- germanium(II) sulfide (R3m): DFT-PBEsol volume 20.0 Å³/atom; vs experimental value: GeS (Pnma): volume 20.54 Å³/atom (diffraction)
- GeSi2 (P-3m1): B3PW91 calculated minimum vertical band gap 2.330 eV
- WMoO6 (P4mm): DFT-r2SCAN calculated band gap 0.48 eV
- Cd4HgSe5 (P3m1), +2.4% biaxial strain in the (0001) plane, other dimensions held: CHGNet 0.3.0 (machine-learned potential) energy difference ΔE with respect to the unstrained lattice 9.689 meV atom⁻¹, mean biaxial stress (tension positive) 1.973 GPa
- FeNi (R-3m): DFT-PBEsol calculated density 8.832 g/cm^3, mean nearest-neighbor separation 2.472 Å, length of lattice vector a 2.472 Å, cell length c 12.21 Å, mean bond length between the Fe site and its 12 nearest neighbours 2.479 Å; vs experimental value: FeNi (tetrataenite, P4/mmm): density 8.275 g/cm³ (calculated from cell)
- calcium metavanadate (Fm-3m): DFT-PBEsol (remark: doubtful: it includes the strain energy of another functional's geometry) formation enthalpy -2.50 eV per atom; vs experimental value: CaV2O6 (C2/m): formation enthalpy -2329.3 kJ/mol (single crystal, 298 K)
- WVGeSi3 (P4mm): SevenNet-l3i5 (machine-learned potential) G_H 88.41 GPa, Young's modulus (Voigt–Reuss–Hill average) 232.4 GPa, elastic stiffness constant C11 280.0 GPa, elastic stiffness constant C12 232.0 GPa, elastic stiffness constant C13 95.17 GPa, elastic stiffness constant C33 476.1 GPa
- Zn2PBr (P-6m2): DFT-PBEsol calculated band gap 0.00 eV